First-principles data

Formula, Space group, System, Theory, Remark, Result, experiment
LaYLu2O6, #123, -, mBEEF, -, formation energy -3.22 eV per atom, -
Ti2ScN, #194, -, PBEsol, -, volume 14.6 Å³ per atom, -
GaAl4N2P3, R3m, +0.8% biaxial strain in the (10-10) plane, BEEF-vdW, -, volume 16.9 Å³ per atom, -
Nb6AlAu, #200, -, r2SCAN, -, density of states within about 0.2 eV of the Fermi level 1.552 states/eV per atom, -
MnCoNi2, #47, +1.5% isotropic strain within the (001) plane, PBEsol, -, volume 10.9 Å³ per atom, -
RhPdIn2, #225, -, PET-OMat-S (machine-learned potential), -, volume 17.5 Å³ per atom, -
Pt3In2, #194, strained +5.4% in shear between [0001] and [11-20], PBEsol, -, density of states within about 0.4 eV of the Fermi level 0.221 states/eV per atom; energy relative to the unstrained cell 7.470 meV/atom; shear stress 2.366 GPa, -
Mg2Al2CdS6, #12, -, SCAN, doubtful: it includes the strain energy of another functional's geometry, formation energy -1.27 eV per atom, -
In2Ga3As2Bi3, #44, -0.75% isotropic strain within the (001) plane, r2SCAN, -, volume 30.3 Å³ per atom, -
NbCo2, P63/mmc, -1.5% uniaxial strain along [0001], MACE-MPA-0 (machine-learned potential), -, volume 12.8 Å³ per atom, unstrained NbCo2 (Fd-3m): volume 12.95 Å³/atom (diffraction)
IrCuAl6, #187, -, PET-OMat-S (machine-learned potential), -, formation energy -0.30 eV per atom, -
C16H6Cl2N4, #14, at 4 GPa, HSE06+D3(BJ), -, lowest optical phonon at the zone centre (negative if imaginary) 28.32 cm⁻¹, -
CsRb3Pt2Sb4, #38, -, HSEsol, -, theoretical smallest direct gap 1.484 eV, -
B2 CoGa, #221, "(111) plane strained biaxially by +1.5%, remaining dimensions unchanged", PBEsol, -, "density of states within about 0.2 eV of the Fermi level 0.731 states/eV per atom; mean Fermi velocity 2.565 10⁵ m/s; energy relative to the unstrained cell 6.106 meV/atom; mean in-plane stress, positive in tension 6.694 GPa", -
MgAg2SiTe4, #121, -, N12, -, electron effective mass 0.11 electron masses, -
rock salt tantalum(IV) carbide, #225, +1.6% isotropic strain within the (001) plane, MACE-MPA-0 (machine-learned potential), without LO-TO splitting, highest zone-center phonon 454 cm⁻¹, -